DFT results

Ca2PbSe3 [P-3m1] by PBEsol → elastic tensor component C13 38.05 GPa, elastic tensor component C33 85.57 GPa, elastic tensor component C44 43.30 GPa, isotropic Poisson ratio (VRH) 0.249, longitudinal wave speed cL in a polycrystal 4.154 km s⁻¹, polycrystalline shear wave velocity 2.402 km s⁻¹
In4S2Te3Se [P1] by r2SCAN → heat of formation -0.56 eV/atom
LiAg3TiSe4 [P-43m] by LDA+U → electron band mass 1.04 m0
Sr2Au2GeSi [P4mm] by PBEsol (remark: without LO-TO splitting) → top zone-centre optical mode 229 cm^-1
Ru5Ni [P-6m2], +3.6% uniaxial deformation along [1-100] by AM05 → theoretical energy gap 0.00 eV
HgGaSTe [P-3m1] by HSE06+D3(BJ) → theoretical energy gap 0.00 eV
AgGaSe2O8 [C2/m] by PBEsol (remark: without LO-TO splitting) → top zone-centre optical mode 915 cm^-1
In4SnO8 [C2/m], -2.4% uniaxial deformation along [001] by r2SCAN → E_strained − E_unstrained 2.715 meV atom⁻¹, uniaxial stress (+ tensile, − compressive) -2.500 GPa
Mn3Co [Pm-3m] by PBEsol (remark: doubtful) → elastic tensor component C44 232.4 GPa, isotropic Poisson ratio (VRH) 0.289, longitudinal wave speed cL in a polycrystal 7.494 km s⁻¹, polycrystalline shear wave velocity 4.085 km s⁻¹, Debye temperature ΘD from the average sound velocity 626.3 K
CuGaGe2O6 [R3] by r2SCAN → theoretical energy gap 0.00 eV
SrInAlTeSe3 [Aem2] by r2SCAN → relative permittivity εr (electronic contribution, averaged over directions) 5.881, static refractive index n(0) averaged over directions 2.425
RbLiGa2S4 [I-4] by PET-OMAD-S (machine-learned potential) (remark: without LO-TO splitting) → top zone-centre optical mode 355 cm^-1
LuRhH6 [R-3m] by PBEsol+SOC → theoretical energy gap 0.62 eV
Zn3Cd2In2S8 [F222] by PBEsol+D3 → electron band mass 0.16 m0
α-Sn, (001) plane strained biaxially by +2.4% by GFN1-xTB (tight binding) → volume 34.9 Å^3/atom [experiment: unstrained Sn (Fd-3m): volume 34.19 Å³/atom (diffraction)]
Nb2VAu2 [I4/mmm] by r2SCAN → heat of formation -0.15 eV/atom
Sr3SSe2 [Immm] by PBEsol (remark: without LO-TO splitting) → top zone-centre optical mode 202 cm^-1
Hf2VAu [P4/mmm] by PBEsol → elastic tensor component C13 135.7 GPa, elastic tensor component C33 160.1 GPa, elastic tensor component C44 73.84 GPa, isotropic Poisson ratio (VRH) 0.384, longitudinal wave speed cL in a polycrystal 3.771 km s⁻¹, polycrystalline shear wave velocity 1.634 km s⁻¹
AlNbO4 [I41md] by PBEsol → Debye temperature ΘD from the average sound velocity 717.4 K
In2Te5(I) by r²SCAN+D3(BJ) (remark: without LO-TO splitting) → top zone-centre optical mode 204 cm^-1
hexagonal delafossite ScCuO2, -1% uniaxial deformation along [1-100] by r2SCAN → average transverse strain 0.221 %
AlSb3Nb4O16 [P1] by PBEsol (remark: doubtful: the cell isn't fully relaxed) → frequency of the lowest Γ-point optical mode (negative values denote imaginary frequencies) 57.71 cm^-1, relative permittivity εr (electronic contribution, averaged over directions) 5.663, static refractive index n(0) averaged over directions 2.380
V4GaC2P [P-6m2] by PBEsol → frequency of the lowest Γ-point optical mode (negative values denote imaginary frequencies) 112.0 cm^-1, phonon-limited in-plane resistivity ρab at 300 K 15.66 μΩ-cm, c-axis resistivity due to electron-phonon scattering at 300 K 60.27 μΩ-cm, λe-ph 0.233, electronic MFP λe (T = 300 K) 8.188 nm
chalcostibite CuSbS2, (001) plane strained biaxially by -0.8% by r2SCAN → frequency of the lowest Γ-point optical mode (negative values denote imaginary frequencies) 35.02 cm^-1
ZnV2O6 [C2], +1.5% biaxial strain in the (100) plane by PBEsol → frequency of the lowest Γ-point optical mode (negative values denote imaginary frequencies) 60.92 cm^-1, relative permittivity εr (electronic contribution, averaged over directions) 4.491, static refractive index n(0) averaged over directions 2.119
Ba2RhPd [R3m], +2.25% uniaxial deformation along [1-100] by r2SCAN → density of states within about 0.2 eV of the Fermi energy 0.558 states/eV per atom, mean carrier speed at the Fermi energy 3.003 10⁵ m/s, E_strained − E_unstrained 2.727 meV atom⁻¹, uniaxial stress (+ tensile, − compressive) 1.007 GPa
Nb2GaC [R3m] by r²SCAN+SOC → density of states within about 0.2 eV of the Fermi energy 0.381 states/eV per atom, mean carrier speed at the Fermi energy 4.939 10⁵ m/s
Rb2CrBr4 [I4/mmm] by r²SCAN+rVV10 → net magnetic moment μ 0.57 μB per atom
LiAg2La3O6 [C2/m] by r²SCAN+D4 (remark: doubtful) → hole eff. mass (directional harmonic avg.) 2.139 m0
chalcopyrite BeGeN2, +2.4% equibiaxial strain in (001), other strain components zero by TM → E_strained − E_unstrained 13.13 meV atom⁻¹, mean in-plane stress σ∥ (positive = tensile) 9.643 GPa
CsK2BiF6 [R3], under 1.5 GPa by HSE06 → theoretical smallest valence-to-conduction band gap at the same k-point 6.253 eV
Ni5SiAs [P4/mmm] by optB86b-vdW → heat of formation -0.35 eV/atom